Ta2Pd (I4/mcm) by EAM (force field) -> lowest zone-center optical phonon frequency (negative if imaginary) 54.58 1/cm
Y3Pd2Cu (P4/mmm) by r2SCAN -> atomic volume 21.2 A^3/atom
Pb3Ge2HgTe6 (C2/m) by rMGGAC -> calculated E_gap 0.00 eV
ScHfZnGa (P4mm) by r2SCAN -> phonon-limited basal-plane resistivity at 300 K 32.31 μΩ·cm, ρc (phonon-limited, 300 K) 42.49 μΩ·cm, electron-phonon coupling parameter 0.123, electron mean free path λ (300 K) 15.18 nm
Li2CdSn (F-43m) by PBEsol (remark: without LO-TO splitting) -> top zone-centre optical mode 290 1/cm
K2Na2SiO4 (C2/m) by r2SCAN50 -> calculated E_gap 4.82 eV
MoPd (Pmma) by HISS -> lowest zone-center optical phonon frequency (negative if imaginary) 94.29 1/cm
Li3NbS3Te (R3m), +2% biaxial strain in the (0001) plane, other dimensions held by r2SCAN (remark: without LO-TO splitting) -> top zone-centre optical mode 471 1/cm
CoBiS (Pmn21) by HSE06 (remark: doubtful) -> calculated smallest valence-to-conduction band gap at the same k-point 0.538 eV
BaCaAs12 (Pm) by TPSS (remark: doubtful: it includes the strain energy of another functional's geometry) -> heat of formation -0.21 eV atom⁻¹
Ag2AlBSe4 (I-4) by r2SCAN -> elastic tensor component C33 79.60 GPa, elastic tensor component C44 15.49 GPa, Poisson's ratio (Hill) 0.381, polycrystalline longitudinal elastic wave velocity vl 4.122 km s⁻¹, speed of sound (shear waves, polycrystal) 1.809 km s⁻¹, Debye temperature (elastic) 217.5 K
Sn3HfO8 (Immm), on the lattice of Sn3GeO8 by r2SCAN -> mean nearest-neighbor separation 2.010 angstrom, mean distance between the hafnium site and the 6 closest atoms 2.036 angstrom
Mn8CN (Fm-3m) by r2SCAN (remark: without LO-TO splitting) -> top zone-centre optical mode 552 1/cm
LaCuOS (P4/nmm) by evGW@r2SCAN -> calculated smallest valence-to-conduction band gap at the same k-point 3.325 eV; vs lab value: band gap 3.1 eV
Zn2Si (Fm-3m), -2% biaxial strain in the (001) plane by r2SCAN -> density 5.388 g/cm3, mean nearest-neighbor separation 2.516 angstrom, minimum first-shell distance around Zn 2.516 angstrom, maximum distance from Zn to its first-shell neighbors 2.516 angstrom, strain component in the direction normal to (001) 2.399 %
MgGa2TiO6 (R3) by HSE06 -> calculated smallest valence-to-conduction band gap at the same k-point 5.260 eV
InGa2Al3Sb6 (P3m1), at 2 GPa by r2SCAN -> calculated smallest valence-to-conduction band gap at the same k-point 0.523 eV
B19 TiPd (Pmma), -1.2% biaxial strain in the (100) plane by r2SCAN+rVV10 -> N(E) within ~0.2 eV of EF 1.039 states/eV per atom, average vF 3.388 10⁵ m/s
BaYPd2P2 (P-3m1) by HSE06 -> atomic volume 21.3 A^3/atom
Pd3In (Pm-3m), +0.75% biaxial strain in the (111) plane by MACE-MPA-0 (machine-learned potential) (remark: without LO-TO splitting) -> top zone-centre optical mode 168 1/cm
NbCu2Al3 (P4/mmm) by PET-OMAD-S (machine-learned potential) -> heat of formation -0.22 eV atom⁻¹
Al2InGa2As5 (Cm), +2.4% biaxial strain in the (010) plane by TASK -> calculated smallest valence-to-conduction band gap at the same k-point 1.423 eV
SrNiLiGa (R3m) by r2SCAN -> lowest zone-center optical phonon frequency (negative if imaginary) 75.91 1/cm
Cs2InSb (Amm2) by PBEsol -> bulk modulus 13 GPa